Computed values

## MgBiSbF₁₂ (P1)
rMS-RPBEl results
calculated minimum direct energy gap: 3.295 eV

## In₄GaAsSb₄ (Imm2)
HISS+SOC results
calculated minimum direct energy gap: 0.177 eV

## ScAlCO (R3̄m)
SOGGA11 results
calculated minimum direct energy gap: 1.418 eV

## In₃GaSe₃S (Cm), 6 GPa
rVV10 results
calculated minimum direct energy gap: 0.497 eV

## Mg₄HfSnO₈ (F4̄3m)
DD-r²SCANH results
calculated minimum direct energy gap: 5.907 eV

## SiGe (Imm2), -1.6% biaxial strain in the (001) plane
evGW0@r²SCAN results
calculated minimum direct energy gap: 0.948 eV

## LaLuCo₂Si₂ (Imma), +2.4% strain along [100], no Poisson relaxation
HSE06 results
remark: doubtful
calculated minimum direct energy gap: 0.520 eV

## Ti2Pt2GeSi (R3m)
evGW@r²SCAN results
calculated minimum direct energy gap: 2.020 eV

## ZrSnSSe₃ (Cm)
GW (G0W0 from r²SCAN) results
calculated minimum direct energy gap: 1.829 eV

## CaAl₂SnO₆ (R3)
MGGAC results
calculated minimum direct energy gap: 3.761 eV

## BeCd2ZnS4 (R3m), -2.4% uniaxial strain along [11-20]
HSE06 results
calculated minimum direct energy gap: 2.486 eV

## LiSO3F (C2/m), -0.75% biaxial strain in the (001) plane
PBEsol+D3 results
calculated minimum direct energy gap: 6.181 eV

## Mg₃ZnO₄ (P3m1)
HSE06 results
calculated minimum direct energy gap: 3.857 eV

## Hg₃Zn₂S₄Te (R3m), at the lattice parameters of Cd₃Zn₂S₄Te
HISS results
calculated minimum direct energy gap: 0.873 eV

## Ag₂NbAsO₆ (P1̄)
HISS results
calculated minimum direct energy gap: 4.326 eV

## Ga2AlN3 (P3m1), +1% uniaxial strain along [0001]
HSE06 results
calculated minimum direct energy gap: 3.547 eV
experiment: Ga2AlN3 (alloy, P63mc): band gap 4.09 eV (film, photoluminescence peak)